DFT results

crystal; space group; system; theory; remark; result; observed
YScO4; Cm; +2% (010) biaxial strain, out-of-plane dimension fixed; MACE-MPA-0 (machine-learned potential); -; "strain energy 10.37 meV per atom; mean biaxial stress (tension positive) 6.629 GPa"; -
GaAlNSb; R3m; -; HSE06; -; V/N 18 Å3/atom; -
CaCuTeF; P4/nmm; +0.75% biaxial strain in the (001) plane; HSE06; -; computed band gap Eg 2.6 eV; -
IrSbS; Pca21; -; PET-OMAD-S (machine-learned potential); -; "average κL at room temperature 24.22 W/mK; average κL at room temperature (isotopically pure) 24.66 W/mK"; -
ScCdGaAl; Pmmm; keeping the ScZnGaAl lattice; r²SCAN; -; lowest Γ-point phonon frequency excluding acoustic modes (imaginary reported as negative) 129.8 cm^-1; -
Be2SnSiAs4; I-4; biaxial ε∥ = -0.8%, (110) plane; PET-OMat-S (machine-learned potential); -; "strain energy 1.251 meV per atom; mean biaxial stress (tension positive) -1.217 GPa"; -
BeMg3SeTe2S; Cm; -; PBEsol+D3(BJ); doubtful: it includes the strain energy of another functional's geometry; excess enthalpy over a mechanical mixture of Cm BeMg3SeTe3 and Cm BeMg3SeS3 80.77 meV per atom; -
GeAs2Te4; R-3m; biaxial ε∥ = -1.2%, (0001) plane; r²SCAN+rVV10; -; "strain energy 2.499 meV per atom; mean biaxial stress (tension positive) -1.229 GPa"; -
TaPd2; Immm; biaxial ε∥ = -0.75%, (100) plane; SCAN+rVV10; -; V/N 15 Å3/atom; unstrained TaPd2 (Immm): volume = 15.36 Å³/atom (diffraction)
Cs2TeBr4I2; I4/mmm; -; HSE06; -; me* 0.42 m_e; -
LaPt4Zn2; I4/mmm; -; LDA; -; E_f -0.6 eV per atom; -
HfZnAl2; I4/mmm; -; SevenNet-l3i5 (machine-learned potential); -; "arithmetic mean of the Voigt and Reuss shear moduli 33.45 GPa; Young's modulus (Voigt–Reuss–Hill average) 90.21 GPa; c11 131.4 GPa; c12 116.9 GPa; c13 54.43 GPa; c33 178.1 GPa"; -
Mg2PtSi; P63/mmc; -; LDA; -; E_f -0.7 eV per atom; -
ZrAg5; P-62m; -; WC; -; DOS within ~0.2 eV of EF 0.640 states/eV per atom; -
LaNi2Si; R-3m; -; PBEsol; -; "⟨vF⟩ 4.233 10⁵ m/s; Drude plasma energy ħω_p averaged over directions 4.938 eV; bare in-plane plasma frequency ωp,ab 5.557 eV; free-carrier plasma energy in the c direction 3.377 eV; directionally averaged resistivity–mean free path product 11.05 10⁻¹⁶ Ω m²; in-plane ρ0 × λ (⊥ c) 8.776 10⁻¹⁶ Ω m²"; -
NiPd2Zn; Fm-3m; -; optB88-vdW; -; "DOS within ~0.2 eV of EF 1.083 states/eV per atom; ⟨vF⟩ 1.820 10⁵ m/s; electron spin polarization in an energy window around EF -64.64 %; max. atomic spin moment ms 0.482 Bohr magnetons"; -
BaSrSn2Te4; P2/m; -; PET-OMat-S (machine-learned potential); -; "arithmetic mean of the Voigt and Reuss shear moduli 19.47 GPa; Young's modulus (Voigt–Reuss–Hill average) 49.09 GPa; Hill-averaged Poisson ratio 0.261; polycrystalline longitudinal elastic wave velocity vl 3.340 km s⁻¹; speed of sound (shear waves, polycrystal) 1.899 km s⁻¹; θD from elastic constants 187.9 K"; -
Ag2Al2Se3Te; C2; biaxial ε∥ = -3%, (001) plane; MN15; -; computed band gap Eg 3.6 eV; -
ZrMoN2; P-6; -; PET-OMAD-S (machine-learned potential); -; "arithmetic mean of the Voigt and Reuss shear moduli 132.4 GPa; Young's modulus (Voigt–Reuss–Hill average) 340.7 GPa; c11 413.3 GPa; c12 211.8 GPa; c13 153.6 GPa; c33 534.6 GPa"; -
SrLaFe; Cmcm; -; PBEsol; -; E_f 0.1 eV per atom; -
CaScAu2Ga2; P-3m1; at 8 GPa; HSE06; -; DOS within ~0.2 eV of EF 0.321 states/eV per atom; -
wurtzite AlN; P63mc; +0.5% uniaxial strain along [0001]; PBEsol; -; V/N 10 Å3/atom; unstrained AlN (P63mc): volume = 10.43 Å³/atom (diffraction)
Sr2Ru4GaGeAs2; Amm2; -; HSE06; -; "DOS within ~0.4 eV of EF 0.309 states/eV per atom; maximum zone-centre vibrational frequency of the computational cell 288.7 cm^-1; excess enthalpy over a mechanical mixture of I4mm SrRu2GeAs and I4mm SrRu2GaAs 2.386 meV per atom"; -
Mo6PtCu; Pm-3; -; HSE06; -; computed band gap Eg 0.0 eV; -
LuAl2Si2; P-3m1; +1.6% (0001) biaxial strain, out-of-plane dimension fixed; PBEsol+D3; -; "DOS within ~0.2 eV of EF 0.280 states/eV per atom; strain energy 5.364 meV per atom; mean biaxial stress (tension positive) 3.070 GPa"; -
Ti2SiO; R3m; -; MACE-MPA-0 (machine-learned potential); doubtful: it relaxed to a cell whose proportions differ from the given one's by over 8%; "arithmetic mean of the Voigt and Reuss shear moduli 53.86 GPa; Young's modulus (Voigt–Reuss–Hill average) 147.0 GPa; c11 259.3 GPa; c12 146.0 GPa; c13 140.8 GPa; c33 256.6 GPa"; -
CoCr2SnO6; R3; -; HSE06; doubtful; hole effective mass mh* harmonically averaged over directions 7.520 m_e; -
PdPtSn4; P4/mmm; -; PBEsol; -; V/N 22 Å3/atom; -
K3LuTa2O8; P-3m1; on the lattice of K3LuV2O8; DD-r²SCANH; -; computed band gap Eg 7.7 eV; -
BaScPt2Zn; I-4m2; -; HSE06; without LO-TO splitting; highest-frequency Γ mode without LO–TO splitting 244 cm^-1; -
GaAl4N5; R3m; at 8 GPa; PET-OMat-S (machine-learned potential); -; V/N 10 Å3/atom; -
Sc6Co2Ni3Pt; I4mm; -; r²SCAN; -; computed band gap Eg 0.0 eV; -